Calculations on a (001) film of EuCrO3 (about 8 Å thick, with S for the outermost O) with HSE yield a largest atomic spin magnetic moment of 6.146 μB.

Calculations on the (100) ScCoNiGe2 surface (I-4m2) (3.8 Å thick layer) with r²SCAN (remark: doubtful) yield a largest atomic spin magnetic moment of 0.785 μB.

Calculations on the (11-20) CoPt2Cu surface (R3m) (4.0 Å thick layer) with HSE yield a largest atomic spin magnetic moment of 2.294 μB.

With Hartree-Fock, we obtain for RbCaVCl6 (P312) a largest atomic spin magnetic moment of 1.936 μB.

Calculations on the (100) TbAgTe2 surface (P-421m) (3.5 Å thick layer) with HISS (remark: not the ground state) yield a largest atomic spin magnetic moment of 6.014 μB.

Calculations on Cs3CrF6 (Fm-3m) with vdW-DF yield a largest atomic spin magnetic moment of 2.730 μB.

With r2SCAN+rVV10, we obtain for ScMnO3 (P21/c) (remark: not the ground state) a largest atomic spin magnetic moment of 3.414 μB. Measurements on ScMnO3 (hexagonal, P63cm) find an ordered moment of 4 μB (for Mn, 4.2 K, approximate).

With SCAN+rVV10, we obtain for Na5RuO4 (C2/m) a largest atomic spin magnetic moment of 2.223 μB.

With r²SCAN, we obtain for a neutral Al vacancy (next to 1 As and 3 Sb) in In2Al2AsSb3 (P3m1) (32-atom cell) a largest atomic spin magnetic moment of 0.089 μB.

Calculations on the (0001) Ho2O3 surface (P-3m1) (11.5 Å thick layer) with GGA-PBEsol (remark: not the ground state) yield a largest atomic spin magnetic moment of 3.844 μB.

Calculations on the (010) BaMo2F8 surface (Immm) (4.2 Å thick layer) with r2SCAN+D3(BJ) (remark: not the ground state) yield a largest atomic spin magnetic moment of 1.947 μB.

Calculations on Ba2RuAlO6 (R-3m) with r2SCAN+D3(BJ) (remark: not the ground state) yield a largest atomic spin magnetic moment of 1.710 μB.

With LDA, we obtain for NiC2N2S2 (C2/m) a largest atomic spin magnetic moment of 1.238 μB. In the lab, NiC2N2S2 (C2/m) shows an ordered moment of 1.75 μB (for Ni, 1.5 K, neutron powder diffraction).

With r²SCAN, we obtain for the point defect Sb_Se in wurtzite ZnSe (P63mc) (substituted fraction x = 1/18) a largest atomic spin magnetic moment of 0.214 μB.

With optPBE-vdW, we obtain for Mg3NiO4 (Pm-3m) a largest atomic spin magnetic moment of 1.273 μB.

With BEEF-vdW, we obtain for Ca2CuAgCoO2S2 (I-4m2) (remark: doubtful) a largest atomic spin magnetic moment of 1.507 μB.